DFT results

Crystal & Space group & Case & Theory & Remark & Result & observed \\
\hline
Ga1 Ni6 W1 & No. 123 & $\mathrm{v_{W}}$[0], 32 atoms per supercell & DFT-HSE06 & - & DOS near E$_{F}$ (about ±0.4 eV) 0.362 states/eV per atom & - \\
beta-Co$_{2}$As$_{2}$O$_{7}$(110) & No. 12 & 14.9-Å-thick slab & r²SCAN+rVV10 & - & surface energy 0.61 J/m2 & - \\
O2 Sn3 Sr9 & No. 164 & - & DFT-PBEsol & - & elastic stiffness coefficient c$_{33}$ 83.00 GPa; elastic stiffness coefficient c$_{44}$ 28.62 GPa; isotropic Poisson ratio (VRH) 0.183 & - \\
Mo2 Ti2 V1 & No. 166 & - & DFT-r2SCAN & - & formation energy from the elements -0.07 eV atom⁻¹ & - \\
O7 Sn2 Sr3 & No. 63 & - & r²SCAN+D3(BJ)-ATM & - & calculated width of the largest electronic gap close to E$_{F}$ 3.220 eV; calculated energy of the lowest unoccupied state relative to the highest occupied state 3.220 eV & - \\
As2 Mo1(010) & No. 12 & 8.2-Å-thick slab & DFT-r2SCAN & - & DOS near E$_{F}$ (about ±0.2 eV) 0.558 states/eV per atom & - \\
Al1 Cu1 Ga1 & No. 129 & - & DFT-PBEsol & - & DOS near E$_{F}$ (about ±0.2 eV) 0.282 states/eV per atom & - \\
Hg7 Se2 Te5 & No. 1 & $\mathrm{Sb_{Hg}}$ (site 5 of 7), 1 in every 14 substituted & DFT-PBEsol & - & energy of substitution 1.22 eV & - \\
In1 S4 Se4 Ta4 & No. 216 & - & DFT-HSE06 & - & calculated band gap 0.00 eV & - \\
ordered Mg$_{0.5}$Cd$_{0.25}$Zn$_{0.25}$Se(010) & No. 8 & 6.3-Å-thick slab & DFT (LDA) & - & calculated band gap 2.36 eV & - \\
As3 Ge1 Te3 Y8 & No. 166 & $\mathrm{v_{Y}}$[0] (6-fold site), 30 atoms per supercell & DFT-PBEsol & - & DOS near E$_{F}$ (about ±0.4 eV) 0.405 states/eV per atom & - \\
rhombohedral BiFeO3 & R3c & Ta substituting for Fe, 1 in 6 & DFT-r2SCAN & - & unit cell dimension a 5.657 Å; cell length c 13.88 Å; ⟨d⟩ from the doped site to its 6 NNs 2.000 Å; relative change in volume per atom 3.008 % & - \\
Tl4ZrS4 & C2/m & Cs substituting for Tl (4-fold site), 1 in 12 & DFT-HSE06 & doubtful: it includes the strain energy of another functional's geometry & energy of substitution -1.26 eV & - \\
Cu3 Ga2 Hf2 Ni1(11$\bar{2}$0) & No. 156 & 8.2-Å-thick slab & DFT-r2SCAN & - & mean nearest-neighbour distance 2.501 Å; z$_{max}$ − z$_{min}$ of the slab's atomic positions 6.407 Å; minimum nearest-neighbour distance 2.351 Å & - \\
L10 NiPt & No. 123 & substitutional vanadium impurity at the platinum site, 1 in every 16 substituted & DFT-PBEsol & - & DOS near E$_{F}$ (about ±0.4 eV) 1.505 states/eV per atom; spin polarization around the Fermi energy -22.11 %; total magnetic moment per cell 9.77 μB; maximum site-projected spin moment 0.494 μB & - \\
KIrS2 & R-3m & neutral S interstitial, 28-atom cell, from the pure elements & DFT-HSE06 & doubtful: it includes the strain energy of another functional's geometry & formation energy 1.97 eV & - \\
InGaSb2 & R3m & neutral Sb-on-Ga antisite (site 1 of 2), 32-atom cell & DFT-PBEsol & - & DOS near E$_{F}$ (about ±0.4 eV) 0.158 states/eV per atom & - \\
Au4 Y1 Zn3 & No. 166 & - & DFT-r2SCAN & doubtful: it includes the strain energy of another functional's geometry & formation energy from the elements -0.46 eV atom⁻¹ & - \\
Ba1 Ge2 Ir1 Ru1(100) & No. 119 & 4.3-Å-thick slab & DFT-HSE06 & doubtful & DOS near E$_{F}$ (about ±0.2 eV) 0.650 states/eV per atom & - \\
monoclinic Sr$_{2}$SiO$_{4}$ & - & $\mathrm{K_{Sr}}$ (8-fold site), 1 in every 8 substituted & DFT-r2SCAN & - & calculated width of the largest electronic gap close to E$_{F}$ 4.804 eV; calculated energy of the lowest unoccupied state relative to the highest occupied state 0.293 eV & - \\
gamma-TaNO & - & - & DFT-r2SCAN & - & mean atomic volume 13.5 Å³/atom & volume 13.51 Å³/atom (diffraction) \\
ordered Sb$_{2}$S$_{0.5}$Te$_{2.5}$ & No. 6 & $\mathrm{Bi_{Te}}$ (site 5 of 5), with 10% bismuth & r²SCAN+D3(BJ) & doubtful & cell length c 10.46 Å; relative change in volume per atom -0.030 % & - \\
Y6C2N & C2/m & (010) surface, 7.1 Å film & DFT-r2SCAN & - & electron work function 2.92 eV & - \\
MgCuP & F-43m & (110) surface, 6.1 Å film & DFT-PBEsol & - & surface energy 0.87 J/m2 & - \\